Computed values

Measurements on unstrained CdSe (P63mc) find a band gap of 1.8 eV (295 K).
Q: What does PBE+D3(BJ) give for wurtzite cadmium(II) selenide (+2.4% biaxial strain in the (0001) plane, other dimensions held)?
A: The calculated band gap is 0.53 eV.

Task: estimate the LDA result for cubic CdLi [Fd-3m] (on the lattice of LiAl).
Answer: calculated band gap 0.00 eV

Q: What does PBE give for NaMgAs [P63/mmc]?
A: The calculated band gap is 0.43 eV.

In the lab, unstrained RbI (rocksalt, Fm-3m) shows a band gap of 6.1 eV.
Task: estimate the PBEsol+D3 result for cubic rubidium iodide [Fm-3m] (on the lattice of RbBr).
Answer: calculated band gap 4.43 eV

Measurements on unstrained HfO2 (P21/c) find a band gap of 5.9 eV.
Q: What does PBE give for monoclinic hafnium(IV) oxide [P2_1/c] (+1% biaxial strain in the (001) plane)?
A: The calculated band gap is 4.06 eV.

Task: estimate the WC result for an ultrathin sheet of Sc2SeTe2 (+2.4% uniaxial strain in its plane, at right angles to a shortest lattice vector).
Answer: calculated band gap 0.56 eV

Q: What does PBEsol give for an ultrathin sheet of MoCoS2Se2 (-1.5% uniaxial strain in its plane, at right angles to a shortest lattice vector)?
A: The calculated band gap is 0.00 eV.

In experiments on MgGeN2 (Pna21), the band gap is 4.28 eV (film, optical transmittance).
Q: What does HSE06 give for trigonal magnesium germanium nitride [P3m1]?
A: The calculated band gap is 1.44 eV.

When unstrained BiB3O6 (C2) is measured, the band gap is 4.55 eV (single crystal).
Task: estimate the PBE result for BIBO (BIBO) (-1.6% uniaxial strain along [001]).
Answer: calculated band gap 3.88 eV

When unstrained BiBaO2Cl (Cmcm) is measured, the band gap is 3.71 eV (powder, UV-vis diffuse reflectance).
Task: estimate the HSEsol result for orthorhombic BiBaO2Cl [Cmcm] (+2% biaxial strain in the (001) plane, other dimensions held).
Answer: calculated band gap 4.37 eV

Q: What does r2SCAN give for InScO3 [C2/m]?
A: The calculated band gap is 3.31 eV.

Task: estimate the PBE result for tetragonal ZrOTe [P-4m2].
Answer: calculated band gap 0.00 eV

Experimentally, (In0.25Ga0.75)2O3 (alloy) has a band gap of 4.55 eV (PLD film).
Task: estimate the HSE06@PBE result for rhombohedral Ga3InO6 [R3] (+3% biaxial strain in the (0001) plane, other dimensions held).
Answer: calculated band gap 3.37 eV

Experimentally, Mo0.25W0.75S2 (alloy, P63/mmc) has a band gap of 2.27 eV (1 layer, 300 K, scanning tunnelling spectroscopy).
Q: What does WC give for W3MoS8 [P-6m2] (on the lattice of W3MoSe8)?
A: The calculated band gap is 0.24 eV.

Q: What does HSE06@PBE give for rhombohedral HfSiC2 [R3m]?
A: The calculated band gap is 2.07 eV.

Q: What does PBEsol give for tetragonal dihafnium nitride [P4_2/mnm] (-2.4% biaxial strain in the (110) plane)?
A: The calculated band gap is 0.00 eV.

Task: estimate the GLLB-SC result for a sheet of Mo3SSe3Te2.
Answer: calculated band gap 2.01 eV

Q: What does PW91 give for hexagonal In2CuCo [P-6m2] (at 12 GPa)?
A: The calculated band gap is 0.00 eV.

Task: estimate the LDA result for GeSiC2 [P-6m2] (+1.5% biaxial strain in the (0001) plane).
Answer: calculated band gap 1.21 eV

Experimentally, unstrained SnCs2Br3I3 (cubic, Fm-3m) has a band gap of 1.43 eV.
Task: estimate the r2SCAN result for orthorhombic SnCs2Br3I3 [Fmm2] (+1.2% biaxial strain in the (100) plane).
Answer: calculated band gap 0.85 eV

In the lab, unstrained CaTiO3 (Pnma) shows a band gap of 3.4 eV.
Task: estimate the PBEsol result for tetragonal CaTiO3 [I4/mcm] (+2.4% biaxial strain in the (001) plane, other dimensions held).
Answer: calculated band gap 2.23 eV

As measured, GaF3 (R-3c) has a band gap of 9.8 eV.
Q: What does HSE06 give for rhombohedral gallium(III) fluoride [R-3c]?
A: The calculated band gap is 7.07 eV.

Q: What does LDA give for In2GaSe3 [C2/m] (-4.5% biaxial strain in the (001) plane, other dimensions held)?
A: The calculated band gap is 0.83 eV.

Task: estimate the HSE06@PBE result for hexagonal AlRbSiO4 [P6_3] (+3% uniaxial strain along [11-20]).
Answer: calculated band gap 6.09 eV